Calculated properties

compound; symmetry; system; theory; remark; result; measured
Ta2Al3C4 (tantalum aluminum carbide); P63/mmc; -; PET-OMAD-S (machine-learned potential); -; "elastic modulus C44 169.3 GPa; polycrystalline Poisson's ratio ν (Hill average) 0.223; polycrystalline longitudinal sound velocity 7.046 km s⁻¹; transverse wave speed cT in a polycrystalline solid 4.208 km s⁻¹; ΘD (elastic) 623.0 K"; -
MnFe3; Cmmm; -; SevenNet-0 (machine-learned potential); -; formation energy per atom 0.04 eV/atom; -
Pb2SnSe3 (lead tin selenide); P-3m1; -; PBEsol; -; B0 54 GPa; -
Sn (tin); Pm-3m; -; PBE; -; maximum zone-centre vibrational frequency of the computational cell 110.0 1/cm; -
rutile magnesium fluoride; -; -; HSE06; -; calculated direct band gap 9.154 eV; band gap 12.4 eV (reflectance)
Hf4SeS3Te4; -; sheet, +1% biaxial strain in its plane; MACE-MPA-0 (machine-learned potential); -; "strain energy per atom 1.592 meV/atom; avg. in-plane σ2D (tension > 0) 0.586 N/m"; -
ScGa2AlO6; R3; -; MACE-MPA-0 (machine-learned potential); -; formation energy per atom -2.67 eV/atom; -
Zn3GeO4; Cm; -; rev-vdW-DF2; doubtful: it relaxed to a cell whose proportions differ from the given one's by over 8%; hole conductivity effective mass (directional harmonic mean) 5.128 m0; -
ordered In0.25Ga0.25Al0.5As0.5Sb0.5; Pm; +1.2% isotropic strain within the (001) plane; PBE; -; cell volume per atom 28.9 Å^3/atom; -
intermetallic BaHfAu4Al4; P4mm; -; PET-OMat-S (machine-learned potential); -; cell volume per atom 20.6 Å^3/atom; -
Co (cobalt); Fd-3m; -; r²SCAN; -; magnetic moment 1.85 μB per atom; Co (P63/mmc): saturation moment per atom 1.7 μB (0 K)
AgVO3 (silver metavanadate); C2/c; -; HSE06+D3(BJ)-ATM; -; calculated direct band gap 3.386 eV; -
GaBSb2; P-6m2; -; rev-vdW-DF2; -; "density 5.992 g/cc; avg. NN distance rNN 2.581 angstrom; unit cell dimension a 4.495 angstrom; lattice parameter c 5.133 angstrom; mean distance d_avg of the 3 nearest atoms from the Sb site 2.585 angstrom"; -
ordered Ba0.5Sr0.5TiO3; Fm-3m; +3% isotropic strain within the (001) plane; LDA; -; cell volume per atom 12.5 Å^3/atom; -
intermetallic YPb3; Pm-3m; -; PBEsol; -; cell volume per atom 27.6 Å^3/atom; volume 28.05 Å³/atom (diffraction)
ZrO2 (zirconium dioxide); P42/nmc; -4.5% biaxial strain in (100), no Poisson relaxation; LDA; -; effective mass of electrons 0.73 m0; -
KLaTa2O6 (potassium lanthanum tantalum oxide); P4/mmm; -; SevenNet-l3i5 (machine-learned potential); without LO-TO splitting; top zone-centre optical mode 673 1/cm; -
CrTiNbN3 (chromium titanium niobium nitride); P3m1; -1% isotropic strain within the (0001) plane; PBE; -; "unit cell dimension a 3.000 angstrom; lattice parameter c 14.83 angstrom; density 6.745 g/cc; avg. NN distance rNN 2.108 angstrom; shortest Cr–neighbor distance in the first coordination shell 2.057 angstrom; maximum first-shell bond length around chromium 2.095 angstrom"; -
Pt2GaSb; Pmn21; -; PET-MAD-S 1.6 (machine-learned potential); -; formation energy per atom -0.53 eV/atom; -
TaMoN2 (tantalum molybdenum nitride); P4/mmm; -; MACE-MPA-0 (machine-learned potential); -; formation energy per atom -0.53 eV/atom; -
InGe2SbS5; -; sheet, isotropic in-plane strain of +1.2%; PBE; -; effective mass of electrons 0.23 m0; -
intermetallic NiFe; R-3m; +1.6% biaxial strain in (0001), no Poisson relaxation; MACE-MPA-0 (machine-learned potential); -; "strain energy per atom 6.762 meV/atom; mean in-plane stress (negative in compression) 5.722 GPa"; -
Ba2AlTaO6 (barium aluminum tantalate); P4/mmm; -; HSE06@PBE; -; calculated direct band gap 3.162 eV; -
BrF3 (bromine trifluoride); Cmc21; -; PBE+D3; -; hole conductivity effective mass (directional harmonic mean) 2.090 m0; -
minrecordite CaZnC2O6; -; -; PET-OMAD-S+D3(BJ) (machine-learned potential); -; cell volume per atom 10.5 Å^3/atom; -
In; Fm-3m; -; PBE; -; cell volume per atom 27.5 Å^3/atom; In (I4/mmm): volume 25.49 Å³/atom (diffraction)
SnGeO4; P-421m; +1.5% shear strain between [001] and [110]; rigid-ion Morse (force field); -; "strain energy per atom 1.049 meV/atom; τ_shear 2.103 GPa"; -
ordered Sn0.5Ge0.25Si0.25; P3m1; -0.75% isotropic strain within the (0001) plane; LDA; -; softest optical mode frequency at q = 0 (negative if unstable) 44.45 1/cm; -
infinite-layer CaCoO2; P4/mmm; +0.8% uniaxial deformation along [100]; SevenNet-l3i5 (machine-learned potential); -; cell volume per atom 12.2 Å^3/atom; -
Mg5LaY4; P4/mmm; -1.5% uniaxial strain along [100]; PET-OMAD-S (machine-learned potential); -; cell volume per atom 27.1 Å^3/atom; -
ScBN2; P3m1; -; r²SCAN; -; calculated direct band gap 2.713 eV; -
Al2O3; R3m; +2.4% uniaxial strain along [0001]; PBE+D4; -; effective mass of electrons 0.36 m0; -